DFT results

Ga3Al3AsP5 [P1]
functional: PBE
volume: 21.3 Å³ per atom

In4AsN3 [P-43m], +0.75% [111] uniaxial strain
functional: SCAN
energy relative to the unstrained cell: 0.177 meV/atom
uniaxial stress, positive in tension: 0.852 GPa

ZnCdMg6Se8 [Cmmm]
functional: LDA
volume: 19.7 Å³ per atom

ZnSiCS [P3m1]
functional: r2SCAN
electron effective mass: 0.36 electron masses

La2CF [R-3m]
functional: PBE+D3(BJ)
density of states within about 0.2 eV of the Fermi level: 0.334 states/eV per atom
mean Fermi velocity: 6.066 10⁵ m/s

rock-salt InSe [Fm-3m]
functional: PBE
volume: 26.0 Å³ per atom

Ni3Ag3Sn2 [Pmm2], -1% biaxial strain in the (010) plane
functional: PBEsol
longest distance from Ni to its first shell of neighbours: 3.075 Å
strain normal to the (010) plane: 1.391 %

In2GaNAs2 [Imm2], +0.8% biaxial strain in the (010) plane
functional: PBE
longest distance from In to its first shell of neighbours: 2.202 Å
strain normal to the (010) plane: -0.476 %

TiNb2C3 [P-3m1]
functional: PET-MAD-S 1.6 (machine-learned potential)
shear modulus (Hill average): 163.2 GPa
Young's modulus (Hill average): 399.2 GPa
elastic constant C11: 450.8 GPa
elastic constant C12: 120.4 GPa
elastic constant C13: 152.8 GPa
elastic constant C33: 408.0 GPa

Be2YN2Cl [P-6m2], on the lattice of Be2ScN2Cl
functional: PBEsol
calculated band gap: 0.56 eV

Ca2Ge2Se3Te3 [Cm]
functional: PBEsol
formation energy: -0.66 eV per atom

In6P5As [C222]
functional: PBE
formation energy: -0.24 eV per atom

half-Heusler CoTiAs, shear strain of +3% between the [001] and [110] directions
functional: GW (G0W0@PBE)
calculated smallest direct gap: 2.376 eV

Cu2O [Pn-3m], -1.5% [111] uniaxial strain
functional: PBE+U
calculated smallest direct gap: 0.791 eV
experiment: unstrained Cu2O (Pn-3m): band gap 2.17 eV (0 K, direct)

GaInAl2O6 [P-3m1], +0.75% [0001] uniaxial strain
functional: LDA
volume: 10.0 Å³ per atom

NbW2CN2 [P-6m2], +2.4% uniaxial strain along [0001]
functional: LDA
volume: 10.3 Å³ per atom

GaInCu2O4 [P-3m1]
functional: PBE
electron effective mass: 0.44 electron masses

BiSbTe3 [R3m], -0.75% [11-20] uniaxial strain
functional: PBE+D3(BJ)
volume: 32.4 Å³ per atom

B1 HfC, -2% [001] uniaxial strain
functional: PBE
volume: 12.5 Å³ per atom

TiPb2S6 [P-3m1], +0.75% biaxial strain in the (0001) plane
functional: PBE+D3(BJ)
energy relative to the unstrained cell: 0.931 meV/atom
mean in-plane stress, positive in tension: 0.913 GPa

antifluorite PbMg2
functional: r2SCAN
longitudinal speed of sound in a polycrystal: 3.915 km/s
transverse speed of sound in a polycrystal: 2.386 km/s
elastic Debye temperature: 261.9 K
experiment: Debye temperature 275 K (from elastic constants, from measured elastic constants)

4H-GeC, +2% (0001) biaxial strain
functional: r2SCAN
hole mass (harmonic mean over directions): 0.369 m_e
energy relative to the unstrained cell: 14.13 meV/atom
mean in-plane stress, positive in tension: 9.177 GPa

MoWSe6 [P4/mmm]
functional: PET-MAD-S 1.6 (machine-learned potential)
elastic constant C44: 10.42 GPa

Sn2Al2MnPr [Cmcm]
functional: PBE
lattice constant a: 4.443 Å
lattice constant b: 17.64 Å
lattice constant c: 6.744 Å